Simulation summary

At the hybrid DFT (HSE06) level, GdN (space group Fm-3m) shows a net magnetic moment of 3.5 μB/atom. In experiments on it, the saturation moment per atom is 3.5 μB.
At the DFT (PBE) level, SrRuO3 (space group I4/mcm) (-1.6% biaxial strain in the (001) plane) shows a net magnetic moment of 0.4 μB/atom. Experiment gives unstrained SrRuO3 (orthorhombic distorted perovskite (GdFeO3 type), Pnma) a saturation moment per atom of 0.28 μB (high-field magnetization).